Simulation summary

Formula, Symmetry, Functional, B_0 [GPa], experimental value
Al2 Mg3 O12 Si3, Ia3̄d, LAK, 174, "bulk modulus 172.8 GPa (pyrope, garnet, single crystal, 298 K, adiabatic)"
rock salt strontium monotelluride, -, AM05, 34, bulk modulus 40 GPa
V6O13, C2/m, PBE+D3, 173, -
mullite-type BiMn₂O₅, -, rev-vdW-DF2, 149, bulk modulus 138 GPa (synchrotron powder XRD in diamond anvil cell)